{"compound": "KPbBi", "space_group": "Imm2", "method": "r2SCAN+rVV10", "volume [Å³/atom]": 35.6}
{"compound": "NbRhGa", "space_group": "P-6m2", "method": "r2SCAN meta-GGA", "volume [Å³/atom]": 15.3}
{"compound": "FeCo14Zn", "space_group": "Amm2", "method": "r2SCAN meta-GGA", "volume [Å³/atom]": 10.9}
{"compound": "Cs2SiBr6", "space_group": "Fm-3m", "method": "r2SCAN+rVV10", "volume [Å³/atom]": 32.7}
{"compound": "CrFeNi6", "space_group": "P4/mmm", "method": "r2SCAN meta-GGA", "volume [Å³/atom]": 11.0}
{"compound": "CuFe2H2As2O10", "space_group": "P-1", "method": "r2SCAN+U", "volume [Å³/atom]": 11.0}
{"compound": "VRuPd", "space_group": "Cmc21", "method": "r2SCAN meta-GGA", "volume [Å³/atom]": 13.9}
{"compound": "GdPdSi", "space_group": "Pmmn", "method": "r2SCAN meta-GGA", "volume [Å³/atom]": 19.1}
{"compound": "Sr2Rh2Al3", "space_group": "C2/m", "method": "r2SCAN meta-GGA", "volume [Å³/atom]": 21.8}
{"compound": "Ag3PdBr2Cl6", "space_group": "C2/m", "method": "r2SCAN meta-GGA", "volume [Å³/atom]": 23.9}
{"compound": "PtSbP", "space_group": "P21/c", "method": "r2SCAN meta-GGA", "volume [Å³/atom]": 19.8}
{"compound": "Sc2NbCo9", "space_group": "R-3m", "method": "r2SCAN meta-GGA", "volume [Å³/atom]": 12.9}
{"compound": "ZrCrZn11", "space_group": "C2/m", "method": "r2SCAN meta-GGA", "volume [Å³/atom]": 14.8}
{"compound": "Li13P4N10Br3", "space_group": "Fm-3m", "method": "r2SCAN meta-GGA", "volume [Å³/atom]": 11.4, "observed": "volume = 11.70 Å³/atom (298 K, diffraction)"}
{"compound": "BaPdPt2Si2", "space_group": "P-3m1", "method": "r2SCAN meta-GGA", "volume [Å³/atom]": 19.7}
{"compound": "Sr8P5", "space_group": "C2/m", "method": "r2SCAN+rVV10", "volume [Å³/atom]": 37.5}
{"compound": "ErNiGe2", "space_group": "Immm", "method": "r2SCAN meta-GGA", "volume [Å³/atom]": 17.1, "observed": "volume = 17.06 Å³/atom (293 K, diffraction)"}
{"compound": "La3Si", "space_group": "Pnma", "method": "r2SCAN meta-GGA", "volume [Å³/atom]": 32.5}
{"compound": "Cs3GaSe3", "space_group": "C2/m", "method": "r2SCAN+rVV10", "volume [Å³/atom]": 38.0}
{"compound": "La2Au5Sn3", "space_group": "C2/c", "method": "r2SCAN meta-GGA", "volume [Å³/atom]": 23.9}
{"compound": "Na2EuZnSb2", "space_group": "Pmc21", "method": "r2SCAN+rVV10", "volume [Å³/atom]": 26.7}
{"compound": "Na2S", "space_group": "Pnma", "method": "r2SCAN meta-GGA", "volume [Å³/atom]": 21.1, "observed": "Na2S (Fm-3m): volume = 23.39 Å³/atom (diffraction)"}
{"compound": "GdScAu2Ge2", "space_group": "P3m1", "method": "r2SCAN meta-GGA", "volume [Å³/atom]": 20.0}
{"compound": "Ba3Ag2Te4", "space_group": "C2/m", "method": "r2SCAN+rVV10", "volume [Å³/atom]": 34.5}